Calculated properties

2H-SiC in P63mc, +1.2% uniaxial strain along [1-100] by GGA-PBEsol → strain energy 2.163 meV atom⁻¹, axial stress under uniaxial loading (tensile positive) 5.629 GPa
FeSe in P4/nmm by rev-vdW-DF2 (remark: doubtful) → resistivity–mean free path product in the basal plane 12.04 10⁻¹⁶ Ω m², ρλ product along [001] 245.0 10⁻¹⁶ Ω m²
GdBi2O4Br in P4/mmm by PW91 → maximum spin magnetic moment on a single atom 6.920 μ_B
AuCu3-type ScIn3 in Pm-3m, -1% biaxial strain in the (001) plane by GGA-PBEsol → electronic DOS in a window of about ±0.2 eV centered on the Fermi energy 0.489 states/eV per atom, mean Fermi velocity ⟨vF⟩ 5.867 10⁵ m/s, strain energy 2.230 meV atom⁻¹, direction-averaged in-plane stress σip (positive for tension) -1.323 GPa
NbW2 in Fmmm by GGA-PBE → electronic DOS in a window of about ±0.2 eV centered on the Fermi energy 0.445 states/eV per atom, mean Fermi velocity ⟨vF⟩ 8.103 10⁵ m/s
PtNi3Ga4 in R3 by PW91 → E_form -0.42 eV/atom
TaNbCN in P4/mmm, uniaxially strained by +3% along [001] by r²SCAN → length of lattice vector a 3.121 Å, lattice parameter c 4.581 Å, density ρ 11.16 g/cm3, ⟨dNN⟩ 2.207 Å, smallest first-neighbour distance of niobium 2.207 Å, longest Nb–neighbour distance in the first coordination sphere 2.291 Å
VMoTe4 in P-6m2 by r2SCAN+rVV10 → maximum spin magnetic moment on a single atom 1.208 μ_B
Al2In2BiAs2Sb in Pmm2 by PBE+D4 → E_form -0.10 eV/atom
InGa2AlP4 in Cm by PW91 → calculated E_gap 1.02 eV
Ti2N in I4_1/amd, constrained to the Mo2N lattice by GGA-PBEsol → ⟨dNN⟩ 1.947 Å, average Ti-site bond length (3 nearest neighbors) 2.055 Å
RuMo2Si6 in P-3m1 by MACE-MPA-0 (machine-learned potential) → cell volume per atom 14.9 Å3/atom
BaSrTi2O6 in Imm2 by MACE-MPA-0+D3(BJ) (machine-learned potential) → cell volume per atom 12.6 Å3/atom
CdZnO2 in P3m1, -2.25% biaxial strain parallel to (0001), zero out-of-plane strain by GGA-PBEsol → ⟨dNN⟩ 1.991 Å, smallest first-neighbour distance of oxygen 1.913 Å, longest O–neighbour distance in the first coordination sphere 2.161 Å
AlTaO4 in P-4m2 by AM05 (remark: doubtful) → me* 0.80 mₑ
Mg6ZnO7 in R-3m, -0.8% uniaxial strain along [0001] by rigid-ion Morse (force field) → strain energy 0.506 meV atom⁻¹, axial stress under uniaxial loading (tensile positive) -2.128 GPa
Hf3ZrTi4Si8 in Pm by GGA-PBEsol (remark: doubtful: the average over energy may be far from the value at the Fermi level itself, and can even change the other way) → electronic DOS in a window of about ±0.4 eV centered on the Fermi energy 0.364 states/eV per atom
Si4C3Ge in Cm, uniaxially strained by -1% along [001] by GGA-PBEsol → longest Si–neighbour distance in the first coordination sphere 2.004 Å, mean ε_trans 0.246 %
CsCl-type PtZr by LAK → cell volume per atom 19.3 Å3/atom [measured: volume 18.13 Å³/atom (diffraction)]
YNiO3 in Pnma by HSE03 → maximum spin magnetic moment on a single atom 1.158 μ_B [measured: YNiO3 (phase not stated): ordered moment 0.7 μB (for Ni, Ni4+ site, contracted octahedra, neutron diffraction)]
hcp Ni in P63/mmc, +3% biaxial strain in the (0001) plane by GGA-PBEsol (remark: without LO-TO splitting) → ω_max(Γ) 306 cm-1
Sn4S5Se3 in R3m, (0001) plane strained biaxially by +0.8% by HSE06@PBE → calculated E_gap 1.26 eV [measured: unstrained SnS1.25Se0.75 (alloy, P-3m1): optical gap 1.71 eV (300 K, piezoreflectance)]
Ag5CuSn2 in Pmm2, (100) plane strained biaxially by -2% by GGA-PBEsol → cell volume per atom 17.2 Å3/atom
CuIn2AsS2 in I-4m2 by GGA-PBEsol (remark: doubtful: differences from other cells or methods may come from unequal k-meshes, smearings or other settings) → lowest optical phonon frequency at Γ (imaginary shown as negative) 44.38 cm-1